| Crystal | Space group | Theory | V/N [Å3/atom] | experiment |
|---|---|---|---|---|
| Y6Fe3Cu | P-3 | DFT (PBEsol) | 21.5 | - |
| tellurantimony (Sb2Te3) | - | r²SCAN+D4 | 33.1 | volume = 31.97 Å³/atom (302 K, diffraction) |
| MoNbS4 | Cm, #8 | PBE+D3(BJ) | 17.6 | - |
| HfCaSrGeO6 | F-43m, #216 | DFT (PBEsol) | 12.0 | - |